First-principles data

Ir-Pd-Zn-Sn compound IrPdZnSn (space group #119), (100) surface, film thickness 10.3 Å by HSE06 → calculated energy gap 0.0 eV
SiO2 (space group Ibam) by MS2 → calculated energy gap 6.2 eV; vs experimental value: SiO2 (phase not stated): band gap 9.0 eV (300 K)
(001) lacunar spinel GaV4Se8 surface (space group #216), film thickness 10.0 Å by HISS (remark: doubtful: the cells may differ in a second way, such as a distortion that only some of them made, so their differences needn't come from the stated change) → calculated energy gap 1.4 eV; vs experimental value: bulk GaV4Se8 (cubic lacunar spinel, F-43m): band gap 0.17 eV (single crystal, 300 K, infrared reflectivity)
ordered Zr0.5Ti0.5Te2 (space group #12), nanosheet, 1 layer thick by r2SCAN+D3(BJ) → calculated energy gap 0.0 eV
(110) Sn surface (space group #205), film thickness 4.2 Å by HSE06 → calculated energy gap 0.0 eV; vs experimental value: bulk Sn (α, Fd-3m): band gap 0.0 eV (300 K)
scandium nickel silicide Sc2Ni2Si (space group #71), (100) surface, film thickness 3.9 Å by HSE06 → calculated energy gap 0.0 eV
magnesium lanthanum palladium silicide MgLaPdSi2 (space group #119), (100) surface, film thickness 8.3 Å by HSE06 → calculated energy gap 0.0 eV
SnGe2 (space group C2/m) by rMS-RPBEl → calculated energy gap 0.0 eV